1. rhombohedral HfNbO4 (No. 166), uniaxially strained by +3.6% along [0001]: r²SCAN volume 10.6 Å³ per atom
2. hexagonal diamond Si (No. 194): PBE volume 20.4 Å³ per atom; vs expt.: Si (Fd-3m): volume = 20.02 Å³/atom (diffraction)
3. monoclinic Sb2Se3 (No. 12): PBE+D3(BJ) volume 26.1 Å³ per atom; vs expt.: Sb2Se3 (Pnma): volume = 26.92 Å³/atom (diffraction)
4. tetragonal ordered AlAs0.5Sb0.5 (No. 115), uniaxially strained by -1% along [110]: PBE+D3(BJ) volume 25.8 Å³ per atom
5. tetragonal ordered Cd0.5Hg0.5S (No. 115), uniaxially strained by -2% along [110]: Stillinger-Weber (force field) volume 24.8 Å³ per atom
6. Zn2STe (P-4m2): PET-OMat-S (machine-learned potential) volume 24.7 Å³ per atom
7. hexagonal B4N3P (No. 187): LDA volume 10.4 Å³ per atom
8. YAl2N3 (Cmcm): MACE-MPA-0 (machine-learned potential) volume 11.1 Å³ per atom
9. tetragonal Fe5Co2MnNi2 (No. 123), under 6 GPa: MACE-MPA-0 (machine-learned potential) volume 11.3 Å³ per atom
10. monoclinic ordered GeS0.4Se0.6 (No. 12), under 1.5 GPa: PBEsol volume 20.1 Å³ per atom
11. rhombohedral ScTlSe2 (No. 166), uniaxially strained by -3.6% along [0001]: PBE volume 26.4 Å³ per atom
12. trigonal Ir2Pd2GeSi (No. 156): PBE volume 15.2 Å³ per atom